At the GFN1-xTB (tight binding) level, Ga3InN3Sb (space group #156) (biaxially strained by -1% in the (0001) plane) shows a volume of 15.3 Å³ per atom.
According to SevenNet-0 (machine-learned potential), FeNiTi2O6 (space group R3) (-1% biaxial strain in the (0001) plane) has an energy relative to the unstrained cell of 1.665 meV/atom and a mean in-plane stress, positive in tension of -2.503 GPa.
According to DFT (PBEsol), HfWO4 (space group Cmmm) (-1% uniaxial strain along [001]) has a density of states within about 0.2 eV of the Fermi level of 0.704 states/eV per atom.
At the rev-vdW-DF2 level, InB3N4 (space group #12) shows a volume of 10.5 Å³ per atom.
At the DFT (PBEsol) level, NbScPb2O6 (space group #38) (constrained to the Pb2InNbO6 lattice) shows a mean distance to the nearest neighbour of 2.033 Å and a mean distance from the Sc site to its 6 nearest neighbours of 2.129 Å.
According to DFT (PBE), Zn2SnCuO4 (space group #12) (biaxially strained by -0.75% in the (001) plane) has a density of states within about 0.2 eV of the Fermi level of 0.213 states/eV per atom, an energy relative to the unstrained cell of 0.742 meV/atom and a mean in-plane stress, positive in tension of -0.999 GPa.
According to PET-OMat-S (machine-learned potential), beta-Sn has a volume of 28.5 Å³ per atom. In experiments on it, the volume is 27.05 Å³/atom (diffraction).
According to PBEsol+D3(BJ), an isolated sheet of Bi2S3 (biaxial in-plane strain ε = -2%) (remark: doubtful) has a mean electron mass of 0.28 electron masses.